## Sr2IrO4 [I4/mmm], 6 GPa
DFT-PBE results
lattice constant a: 3.907 Å
lattice constant c: 12.55 Å
density: 7.476 g/cm³
mean distance to the nearest neighbour: 2.106 Å
mean distance from the Ir site to its 6 nearest neighbours: 1.989 Å
measured: Sr2IrO4 (K2MgF4 type, I4/mmm) at ambient pressure: a = 3.89, c = 12.92 Å

## Sb4Se3Te3 [C2/m], 6 GPa
PBE+D3(BJ) results
lattice constant a: 19.03 Å
lattice constant b: 4.030 Å
lattice constant c: 6.869 Å
density: 7.022 g/cm³
mean distance to the nearest neighbour: 2.835 Å
shortest distance from Te to its first shell of neighbours: 2.904 Å

## Hf2W2N5 [C2/m]
DFT (LDA) results
lattice constant a: 9.575 Å
lattice constant b: 4.232 Å
lattice constant c: 6.777 Å
density: 13.32 g/cm³
mean distance to the nearest neighbour: 2.085 Å
β of the conventional cell: 133.8 °

## Fe2Au7Cu19 [P4mm]
DFT-PBE results
lattice constant a: 3.772 Å
lattice constant c: 26.64 Å

## NaBr2F [P4/mmm], 0.5 GPa
DFT (LDA) results
lattice constant a: 3.456 Å
lattice constant c: 7.173 Å
density: 3.912 g/cm³
mean distance to the nearest neighbour: 2.382 Å
shortest distance from Br to its first shell of neighbours: 2.333 Å
longest distance from Br to its first shell of neighbours: 2.420 Å

## TaNb2N3 [Amm2], uniaxial strain ε = +3% along [010]
DFT-PBEsol results
lattice constant a: 2.851 Å
lattice constant b: 3.019 Å
lattice constant c: 15.08 Å
density: 10.46 g/cm³
mean distance to the nearest neighbour: 2.207 Å
shortest distance from N to its first shell of neighbours: 2.192 Å

## CuNiAsO4 [P21/c]
PBE+U results
lattice constant a: 5.065 Å
lattice constant b: 10.38 Å
lattice constant c: 8.511 Å
β of the conventional cell: 121.9 °

## Sb2Te3 [R-3m], +2% equibiaxial strain in (0001)
PBE+D3(BJ) results
lattice constant a: 4.360 Å
lattice constant c: 29.18 Å
density: 6.496 g/cm³
mean distance to the nearest neighbour: 3.054 Å
shortest distance from Te to its first shell of neighbours: 3.026 Å
longest distance from Te to its first shell of neighbours: 3.168 Å
measured: unstrained Sb2Te3 (R-3m): density = 6.29 g/cm³ (solid at its melting point); unstrained Sb2Te3 (rhombohedral layered (R-3m), hexagonal cell): a = 4.264 Å

## TiVO4 [Pc], +1.5% equibiaxial strain in (001)
DFT-PBE results
lattice constant a: 5.576 Å
lattice constant b: 4.680 Å
lattice constant c: 5.425 Å
density: 4.230 g/cm³
mean distance to the nearest neighbour: 1.848 Å
shortest distance from V to its first shell of neighbours: 1.837 Å

## Zn2NBr [Pnma]
DFT-PBE results
lattice constant a: 6.276 Å
lattice constant b: 6.171 Å
lattice constant c: 7.775 Å
density: 4.956 g/cm³
mean distance to the nearest neighbour: 2.084 Å
shortest distance from N to its first shell of neighbours: 1.889 Å

## Ni3Pd [Cmmm], 16 GPa
DFT-PBE results
lattice constant a: 2.615 Å
lattice constant b: 4.233 Å
lattice constant c: 8.277 Å
density: 10.24 g/cm³
mean distance to the nearest neighbour: 2.387 Å
shortest distance from Ni to its first shell of neighbours: 2.353 Å

## Sn5O6 [P21/c]
PBE+D3(BJ) results
lattice constant a: 13.43 Å
lattice constant b: 4.883 Å
lattice constant c: 5.863 Å
density: 5.961 g/cm³
mean distance to the nearest neighbour: 2.093 Å
β of the conventional cell: 92.58 °

## YPb2TaO6 [P4/mmm]
DFT-PBE results
lattice constant a: 4.219 Å
lattice constant c: 8.434 Å
density: 8.629 g/cm³
mean distance to the nearest neighbour: 2.205 Å
shortest distance from Ta to its first shell of neighbours: 1.944 Å
longest distance from Ta to its first shell of neighbours: 2.110 Å

## Zr4TiN5 [C2/m], -1.5% biaxial strain in the (001) plane
DFT-PBE results
lattice constant a: 10.48 Å
lattice constant b: 3.156 Å
lattice constant c: 7.910 Å
density: 7.018 g/cm³
mean distance to the nearest neighbour: 2.222 Å
shortest distance from Ti to its first shell of neighbours: 2.189 Å

## SiSn [I-4m2]
DFT (LDA) results
lattice constant a: 5.264 Å
lattice constant c: 2.970 Å
density: 5.924 g/cm³
mean distance to the nearest neighbour: 2.735 Å

## NbRhCoAg [Pmmm], +1% equibiaxial strain in (001)
DFT-r2SCAN results
lattice constant a: 3.571 Å
lattice constant b: 4.059 Å
lattice constant c: 4.008 Å
density: 10.37 g/cm³
mean distance to the nearest neighbour: 2.684 Å
shortest distance from Ag to its first shell of neighbours: 2.684 Å

## Lu3Al5VO14 [P321]
PBE+U results
lattice constant a: 7.778 Å
lattice constant c: 4.924 Å

## rock salt GeSe [Fm-3m], 2 GPa
DFT-r2SCAN results
lattice constant a: 5.564 Å
density: 5.847 g/cm³
mean distance to the nearest neighbour: 2.782 Å
shortest distance from Se to its first shell of neighbours: 2.782 Å
longest distance from Se to its first shell of neighbours: 2.782 Å
change in volume: -2.930 %
measured: GeSe (high-temperature cubic B1, Fm-3m) at ambient pressure: a = 5.73 Å; GeSe (orthorhombic, Pnma) at ambient pressure: density = 5.6 g/cm³ (298 K)

## ScInAl2O6 [R3], -2% equibiaxial strain in (0001)
DFT-PBEsol results
lattice constant a: 5.008 Å
lattice constant c: 13.46 Å
density: 5.276 g/cm³
mean distance to the nearest neighbour: 1.904 Å
shortest distance from O to its first shell of neighbours: 1.864 Å
longest distance from O to its first shell of neighbours: 2.265 Å

## 4H-Ge [P63/mmc], 3 GPa
DFT-PBE results
lattice constant a: 4.012 Å
lattice constant c: 13.16 Å
density: 5.260 g/cm³
mean distance to the nearest neighbour: 2.456 Å
shortest distance from Ge to its first shell of neighbours: 2.454 Å
longest distance from Ge to its first shell of neighbours: 2.476 Å
measured: Ge (4-layer polytype, P63/mmc) at ambient pressure: a = 3.99, c = 13.107 Å (powder X-ray diffraction refinement); Ge (diamond, Fd-3m) at ambient pressure: density = 5.327 g/cm³ (298 K)

## La2FeAlO6 [R-3], +1.5% equibiaxial strain in (0001)
DFT-PBE results
remark: not the ground state
lattice constant a: 5.620 Å
lattice constant c: 13.24 Å
density: 6.280 g/cm³
mean distance to the nearest neighbour: 2.053 Å
shortest distance from Al to its first shell of neighbours: 1.941 Å
longest distance from Al to its first shell of neighbours: 1.941 Å

## Tl2Ga2SeTe3 [Fmm2]
DFT-PBEsol results
lattice constant a: 6.670 Å
lattice constant b: 11.63 Å
lattice constant c: 11.77 Å
density: 7.346 g/cm³
mean distance to the nearest neighbour: 2.747 Å

## Tm2ZrV3Ge6 [Immm]
DFT-PBE results
lattice constant a: 5.465 Å
lattice constant b: 8.380 Å
lattice constant c: 18.53 Å

## SbNbCl8 [C2/m], 0.5 GPa
PBE+D3(BJ) results
lattice constant a: 10.94 Å
lattice constant b: 5.075 Å
lattice constant c: 10.48 Å
density: 3.204 g/cm³
mean distance to the nearest neighbour: 2.412 Å
shortest distance from Nb to its first shell of neighbours: 2.291 Å